Calculated properties

formula & space group & case & theory & remark & result & experiment \\
\hline
orthorhombic MgGeN2 & Pna21 & Cd substituting for Mg, 12.5% Cd & DFT (r2SCAN) & - & theoretical width of the largest electronic gap close to EF 3.005 eV; theoretical energy gap between occupied and unoccupied states 3.005 eV & MgGeN2 (Pna21): band gap = 4.28 eV (film, optical transmittance) \\
PbSn₂Te₃ & Immm & (010) surface plane, 6.3 Å thick film & SCAN+rVV10 & doubtful: it includes the strain energy of another functional's geometry & E_surf 0.2 J m⁻² & - \\